Calculated properties

## FeHf2MnRu4 (I4/mmm, no. 139)
PBEsol results
net spin moment: 0.89 μB/atom

## AlCrNiTi (F-43m, no. 216), ε = +2.4% along [001], all other strain components zero
r2SCAN results
net spin moment: 1.25 μB/atom

## L21 Co2GaHf
r2SCAN results
net spin moment: 0.26 μB/atom
experiment: saturation moment per atom = 0.15 μB

## Cl4Fr2I2Mn (I4/mmm, no. 139), (001)-plane biaxial strain: +1%
HSEsol results
net spin moment: 0.33 μB/atom

## Cr2MoRh6Pt3 (C2/m)
AM05+SOC results
net spin moment: 0.36 μB/atom

## Fe5Ga (C2/m), +0.8% uniaxial strain along [010]
LDA results
net spin moment: 1.88 μB/atom

## full-Heusler AlCo2Fe, -3% (001) biaxial strain, out-of-plane dimension fixed
PBEsol results
net spin moment: 1.22 μB/atom
experiment: unstrained AlCo2Fe (L2_1, Fm-3m): saturation moment per atom = 1.32 μB (4 K)

## PtS2Se2V (P3m1, no. 156)
r2SCAN+D3(BJ)+SOC results
net spin moment: 0.18 μB/atom